Simulation summary

At the hybrid DFT (HSE06) level, K2AuP in Cmcm shows a mean atomic volume of 28.7 Å³/atom. When it is measured, the volume is 27.90 Å³/atom (diffraction).
At the DFT (r2SCAN) level, Li3AsO4 in Pmn21 shows a mean atomic volume of 10.4 Å³/atom.
According to DFT (r2SCAN), Gd2H4S in R-3m has a mean atomic volume of 12.3 Å³/atom.
At the DFT (r2SCAN) level, HfRe in Pm-3m shows a mean atomic volume of 17.4 Å³/atom.